crystal	symmetry	case	method	remark	result	observed
Ag$_2$AlGaS$_2$Te$_2$	P1	-	rev-vdW-DF2	-	orientationally averaged effective hole mass (harmonic average) 0.265 m0	-
CoV	Pm-3m	-	MACE-MPA-0 (machine-learned potential)	-	cell volume per atom 12.0 Å³ per atom	-
TiAuZnIn	F-43m	-	PBEsol	-	bulk modulus K 122 GPa	-
AlBAs2	P-4m2	+0.5% biaxial strain in the (001) plane	r2SCAN	-	cell volume per atom 18.3 Å³ per atom	-
B5P3Sb2	R3m	-	PBEsol	without LO-TO splitting	highest optical phonon frequency at Γ 787 1/cm	-
ScZn2	P6/mmm	-	PBEsol	-	cell volume per atom 16.7 Å³ per atom	-
D022 NbPd$_3$	-	-	HSE06	-	DOS near E$_F$ (about ±0.2 eV) 0.334 states/eV per atom; mean Fermi speed 5.930 10⁵ m/s	-
alpha-B	R-3m	at 5 GPa	PET-OMAD-S (machine-learned potential)	-	bulk modulus K 210 GPa	B (alpha-B, rhombohedral, R-3m): bulk modulus = 224 GPa (single crystal, single-crystal XRD under pressure)
SrSb$_2$O$_4$	C2/m	-	rVV10	-	bulk modulus K 28 GPa	-
Cs2KCuF6	Fm-3m	-2.4% biaxial strain in the (111) plane, other dimensions held	AK13	-	largest on-site spin moment 1.124 μB	-
aluminium antimonide	-	-	PBEsol+D3	-	cell volume per atom 28.7 Å³ per atom	volume = 28.86 Å³/atom (diffraction)
In3GaSe2S2	R3m	+3% uniaxial strain along [11-20]	optB88-vdW	-	strain-induced change in total energy 4.416 meV atom⁻¹; longitudinal stress in uniaxial tension (+) or compression (−) 1.659 GPa	-
SrMgAg2In2	P-3m1	+4.5% shear strain between [1-100] and [0001]	HSE06	without LO-TO splitting	highest optical phonon frequency at Γ 185 1/cm	-
ZrNi2Si2	I4/mmm	-1.5% biaxial strain in the (110) plane	optB86b-vdW	-	cell volume per atom 13.4 Å³ per atom	unstrained ZrNi2Si2 (I4/mmm): volume = 13.61 Å³/atom (diffraction)
In$_3$Al$_4$P$_4$As$_3$	R3m	-	PBEsol	-	conduction-band effective mass 0.36 m0	-
TaNbCo$_2$Si$_2$	P-4m2	-	r2SCAN	-	static relative permittivity 29.5	-
Ir$_2$SbAsSe$_2$	P2$_1$	-0.75% strain applied along the [001] axis	PBEsol	-	lowest zone-center optical phonon frequency (negative if imaginary) 105.3 1/cm; orientationally averaged electronic relative permittivity ε$_r$,∞ 17.92; directionally averaged long-wavelength refractive index 4.234	-
rock-salt zirconium monocarbide	-	-	LAK	-	DOS near E$_F$ (about ±0.4 eV) 0.129 states/eV per atom	-
Mg2GaSi	Amm2	-2.25% uniaxial strain along [100], other dimensions held	HSE06	-	lowest zone-center optical phonon frequency (negative if imaginary) 128.7 1/cm	-
Ni$_2$Te	Cmcm	-	MN15-L	-	DOS near E$_F$ (about ±0.2 eV) 1.020 states/eV per atom	-
Pt$_2$CuAl	P4/mmm	-	PBEsol	-	lowest zone-center optical phonon frequency (negative if imaginary) 98.25 1/cm	-
Na$_2$AcYTe$_2$S$_2$	P2/m	-	PET-OMat-S (machine-learned potential)	doubtful: the cell and its end members may not have kept one structure	formation energy referenced to the P2/m phases of Na$_2$AcYS$_4$ and Na$_2$AcYTe$_4$ 69.87 meV atom⁻¹	-
ScGa$_2$AlN$_4$	P-4m2	-3% (110) biaxial strain, out-of-plane dimension fixed	PBE0	-	computed minimum direct band gap 4.860 eV	-
Ni$_5$AuSn$_6$	R-3	ε$_{biax}$ = -0.75% in the (0001) plane	r2SCAN	without LO-TO splitting	highest optical phonon frequency at Γ 250 1/cm	-
PbCdSn2Se4	P2/m	+1.6% biaxial strain in the (001) plane, other dimensions held	PET-OMAD-S (machine-learned potential)	-	strain-induced change in total energy 4.647 meV atom⁻¹; mean biaxial stress (tension positive) 1.737 GPa	-
LaPd$_4$Zn	Cmmm	ε$_{biax}$ = -3% in the (100) plane	r2SCAN	-	longest center-to-vertex distance in the Zn coordination polyhedron 2.571 Å; lattice strain perpendicular to the (100) planes 3.430 %	-
PdAgZn	I4mm	-	r2SCAN	-	cell volume per atom 15.2 Å³ per atom	-
MgAuGaSe$_3$	Cm	-	rMS-RPBEl	doubtful: it includes the strain energy of another functional's geometry	heat of formation -0.55 eV atom⁻¹	-
Ga3BN2P2	P-4m2	-	PBEsol	doubtful: the gap is so narrow that the bands may be inverted	conduction-band effective mass 0.13 m0	-
YbRu$_2$P$_2$	I4/mmm	-	PET-OMat-S (machine-learned potential)	without LO-TO splitting	highest optical phonon frequency at Γ 449 1/cm	-
Cs3RbNa4Se2Te2	I4mm	-	PBEsol	-	orientationally averaged electronic relative permittivity ε$_r$,∞ 4.330; directionally averaged long-wavelength refractive index 2.081; birefringence (n$_e$ − n$_o$) -0.013	-
GeSi$_2$	P-3m1	at p = 2 GPa	MS1	-	cell volume per atom 20.4 Å³ per atom	-